Formula	Symmetry	Case	Functional	Result	lab value
magnesium zinc selenide MgZn2Se3	I-4m2	-	DFT (PBEsol)	lowest zone-centre optic mode frequency (negative when imaginary) 58.11 cm-1; orientationally averaged electronic relative permittivity εr,∞ 6.394; lattice thermal conductivity (κxx + κyy + κzz)/3 at 300 K 11.86 W/(m K); 300 K lattice thermal conductivity (LTC) transverse to the c axis 13.23 W/(m K); average lattice thermal conductivity of the isotopically pure crystal at 300 K 12.36 W/(m K); mean long-wavelength refractive index 2.529	MgZn2Se3 (alloy, P63mc): thermal conductivity 2.287 W/(m K) (295 K, photopyroelectric calorimetry)
Cu-Ag-Sn compound CuAg2Sn	I4/mmm	-	DFT (PBEsol)	lowest zone-centre optic mode frequency (negative when imaginary) 82.51 cm-1	-
Co-Al compound Co5Al	Cmmm	-	MACE-MPA-0 (machine-learned potential)	lowest zone-centre optic mode frequency (negative when imaginary) 137.3 cm-1	-
HfNbTi2N4	Cmmm	-	DFT (PBEsol)	lowest zone-centre optic mode frequency (negative when imaginary) 103.2 cm-1	-
lutetium pyrogermanate	C2/m	at the lattice parameters of Lu2Si2O7	r2SCAN meta-GGA	lowest zone-centre optic mode frequency (negative when imaginary) -70.02 cm-1; orientationally averaged electronic relative permittivity εr,∞ 3.369; mean long-wavelength refractive index 1.835	-
gamma-titanium aluminide	-	-	r2SCAN meta-GGA	lowest zone-centre optic mode frequency (negative when imaginary) 278.9 cm-1	-
Y-Rh-Al compound YRhAl5	P4/mmm	-	DFT (PBEsol)	lowest zone-centre optic mode frequency (negative when imaginary) 152.8 cm-1; basal-plane ρe-ph at 300 K 9.014 micro-ohm cm; c-axis electron-phonon resistivity at 300 K 17.95 micro-ohm cm; electron-phonon coupling constant λ 0.238; electron mean free path λ (300 K) 15.68 nm	-
Hf-Pt-Ag compound HfPtAg	I4mm	-	DFT (PBEsol)	lowest zone-centre optic mode frequency (negative when imaginary) 117.4 cm-1	-
PtTiTe3S	P3m1	-	r2SCAN+D3(BJ)	lowest zone-centre optic mode frequency (negative when imaginary) 30.09 cm-1	-
Cu-Pt-In compound Cu2PtIn	I4/mmm	-	PET-MAD-S 1.6 (machine-learned potential)	lowest zone-centre optic mode frequency (negative when imaginary) 80.95 cm-1	-
Al-Zr-Zn compound Al2Zr2Zn	I4/mmm	-	DFT (PBEsol)	lowest zone-centre optic mode frequency (negative when imaginary) 112.6 cm-1	-
ordered ZnS0.4Se0.6	Imm2	-	DFT (PBEsol)	lowest zone-centre optic mode frequency (negative when imaginary) 54.64 cm-1	-